DFT results

cubic hafnium oxide in Fm-3m
functional: DFT (PBEsol)
volume: 10 Å^3/atom
measured: volume = 11.15 Å³/atom (diffraction)

trigonal tellurium in P3$_1$21, uniaxial strain ∥ [1-100]: -3%
functional: PET-OMat-S+D3(BJ) (machine-learned potential)
volume: 33 Å^3/atom
measured: unstrained Te (P3121): volume = 34.00 Å³/atom (diffraction)

B2 Ge1 Ni2 Y1 in I4/mmm
functional: DFT (PBEsol)
volume: 13 Å^3/atom

As1 Fe2 I1 Zr2 in R3m, under 2.5 GPa pressure
functional: DFT (PBEsol)
volume: 17 Å^3/atom

delta-titanium hydride in Fm-3m
functional: r2SCAN meta-GGA
volume: 7 Å^3/atom
measured: volume = 7.42 Å³/atom (diffraction)

Sr3VO4 in Pm-3m
functional: r2SCAN meta-GGA
volume: 15 Å^3/atom

hexagonal YAlO3 in P63/mmc, -1.6% uniaxial strain along [1-100]
functional: r2SCAN meta-GGA
volume: 12 Å^3/atom
measured: unstrained YAlO3 (P63/mmc): volume = 12.34 Å³/atom (diffraction)

C1 N1 Nb1 Ta1 in P3m1, under 2.5 GPa pressure
functional: SCAN
volume: 11 Å^3/atom

Co2 Nb3 Ni1 Si3 in P3m1
functional: PET-OMat-S (machine-learned potential)
volume: 15 Å^3/atom

P1 Sb1 Zn3 in Pmm2
functional: DFT (PBEsol)
volume: 21 Å^3/atom

ordered BaZr$_{0.5}$Ti$_{0.5}$O$_3$ in P4/mmm, uniaxial strain ∥ [001]: -1.5%
functional: rigid-ion Morse (force field)
volume: 14 Å^3/atom

indium monosulfide (InS) in C2/m
functional: CHGNet 0.3.0+D3(BJ) (machine-learned potential)
remark: doubtful: it relaxed to a cell whose proportions differ from the given one's by over 8%
volume: 23 Å^3/atom
measured: InS (Pnnm): volume = 23.29 Å³/atom (diffraction)

chalcopyrite copper aluminum disulfide in I-42d
functional: PET-MAD-S 1.6 (machine-learned potential)
volume: 18 Å^3/atom
measured: volume = 18.38 Å³/atom (diffraction)

TiNbC2 in P4/mmm
functional: DFT (PBE)
volume: 11 Å^3/atom

iron(III) niobate (FeNbO$_4$) in Cmmm, ISPIN = 1
functional: DFT-LDA
volume: 10 Å^3/atom
measured: FeNbO4 (P2/c): volume = 10.82 Å³/atom (diffraction)

ordered Sn$_{0.125}$Si$_{0.375}$Ge$_{0.5}$ in Pmm2
functional: r2SCAN meta-GGA
volume: 23 Å^3/atom